Simulation summary

Within HSE06@PBE, B1 NaF (+0.8% biaxial strain in the (001) plane) is found to have a computed minimum direct band gap of 8.430 eV. Measurements on unstrained NaF (Fm-3m) find a band gap of 11.5 eV.